Simulation summary

* Li2WO4-I: PBE formation energy -2.29 eV atom⁻¹ [experiment: formation enthalpy = -1604 kJ/mol (trigonal)]
* cubic Laves phase NdIr2: rVV10 formation energy -0.71 eV atom⁻¹ [experiment: formation enthalpy = -203 kJ/mol (give or take 0.016, by direct synthesis calorimetry)]
* C15 ZrZn2 (Fd-3m): PBE0 formation energy -0.33 eV atom⁻¹ [experiment: formation enthalpy = -148 kJ/mol (298 K)]
* orthorhombic Sb2Se3 (No. 62): vdW-DF2 formation energy -0.24 eV atom⁻¹ [experiment: formation enthalpy = -128.7 kJ/mol, or -0.26678 eV/atom (298.15 K)]
* RbSb (No. 19): LDA formation energy -0.45 eV atom⁻¹ [experiment: formation enthalpy = -100 kJ/mol (298.15 K, National Bureau of Standards selected value)]
* Ga4SnSe7 (No. 7): PBE0 formation energy -0.69 eV atom⁻¹
* rock salt RbI (No. 225): HSEsol formation energy -1.63 eV atom⁻¹ [experiment: formation enthalpy = -328 kJ/mol (298 K)]
* AlOCl (Pmmn): optB86b-vdW formation energy -2.57 eV atom⁻¹ [experiment: formation enthalpy = -794.8 kJ/mol, or -2.746 eV/atom (powder, 298 K, solution calorimetry)]
* 1T-ZrSe2 (No. 164): revPBE (remark: it relaxed far from the starting structure) formation energy -1.34 eV atom⁻¹
* tetragonal scheelite BiVO4: SCAN formation energy -2.07 eV atom⁻¹
* CdI2-type TiTe2: r2SCAN, corrected for spin-orbit coupling formation energy -0.82 eV atom⁻¹ [experiment: formation enthalpy = -50.9 kcal/mol]
* Ba2B10O17 (P-1): r2SCAN+D3 formation energy -2.79 eV atom⁻¹
* rutile NiF2 (P42/mnm): r2SCAN0 formation energy -2.88 eV atom⁻¹ [experiment: formation enthalpy = -651 kJ/mol (298 K, thermochemical tables)]
* 1T-CrTe2 (P-3m1): r²SCAN formation energy -0.37 eV atom⁻¹
* PbFCl-type SrClF: HSE06+D3 formation energy -3.58 eV atom⁻¹
* Ca2AlTaO6 (No. 14): r2SCAN+D3 formation energy -3.42 eV atom⁻¹
* Sr3Ga3TaSi2O14 (No. 150): HSEsol formation energy -2.86 eV atom⁻¹
* spinel CdCr2S4 (No. 227): PBE formation energy -0.71 eV atom⁻¹
* Bi2Ga4O9 (Pbam): LAK formation energy -1.88 eV atom⁻¹
* PbF2 (Fm-3m): PBE+D3 formation energy -2.38 eV atom⁻¹ [experiment: formation enthalpy = -2.336 eV/atom (β, 298 K)]
* rock-salt CrN (Fm-3m): B3LYP formation energy -0.75 eV atom⁻¹ [experiment: formation enthalpy = -117 kJ/mol (298 K)]
* SrSn2Se4 (Fdd2): PBE formation energy -0.83 eV atom⁻¹
* defect chalcopyrite HgGa2Se4 (I-4): r²SCAN formation energy -0.60 eV atom⁻¹
* GdAgGe (No. 189): rev-vdW-DF2 formation energy -0.68 eV atom⁻¹